r2SCAN meta-GGA gives the manganese chromium oxide Mn$_{5}$CrO$_{8}$ [C2/m] a V/N of 10.9 A^3/atom. r2SCAN+rVV10 predicts that Lu2NiSn2 [C2/m] has a V/N of 21.6 A^3/atom. r2SCAN meta-GGA gives ScZnIn intermetallic [P$\bar{6}$2m] a V/N of 19.7 A^3/atom. r2SCAN meta-GGA predicts that Pr$_{3}$Ni$_{4}$Ga$_{2}$ intermetallic [C2/m] has a V/N of 19.1 A^3/atom. r2SCAN+rVV10 predicts that Tl₂CeSe₃ [P2₁/m] has a V/N of 30.6 A^3/atom. When Li2SeO4 (R-3) is measured, the volume is 12.41 Å³/atom (diffraction). r2SCAN meta-GGA gives lithium selenate (Li$_{2}$SeO$_{4}$) [R$\bar{3}$] a V/N of 12.5 A^3/atom. r2SCAN meta-GGA predicts that the calcium gold silicide CaAu$_{4}$Si$_{2}$ [Cmmm] has a V/N of 18.6 A^3/atom. Measurements on VF2 (P42/mnm) find a volume of 12.44 Å³/atom (diffraction). r2SCAN meta-GGA gives VF2 [P42/mnm] a V/N of 12.4 A^3/atom. Experimentally, NiP4Si3 (I-42m) has a volume of 17.22 Å³/atom (diffraction). r2SCAN meta-GGA gives NiP$_{4}$Si$_{3}$ [I$\bar{4}$2m] a V/N of 17.3 A^3/atom. r2SCAN meta-GGA predicts that Mg$_{3}$CuGa$_{3}$ intermetallic [C2/m] has a V/N of 18.2 A^3/atom. r2SCAN+rVV10 predicts that Ca$_{2}$GaGeN [P2$_{1}$/m] has a V/N of 19.9 A^3/atom. Experimentally, Er2Si2O7 (P21/c) has a volume of 12.69 Å³/atom (diffraction). HSE06 hybrid DFT gives thortveitite-type erbium disilicate a V/N of 12.8 A^3/atom. r2SCAN meta-GGA predicts that SmMg2Ga4 [Immm] has a V/N of 20.8 A^3/atom. r2SCAN meta-GGA predicts that NbCoGe [F-43m] has a V/N of 15.2 A^3/atom. r2SCAN meta-GGA predicts that SmMnSi [P4/nmm] has a V/N of 20.3 A^3/atom. Experimentally, Li(C2H3N)(BF4) (P21/c) has a volume of 11.87 Å³/atom (110 K, diffraction). r2SCAN meta-GGA predicts that Li(C2H3N)(BF4) [P21/c] has a V/N of 11.5 A^3/atom.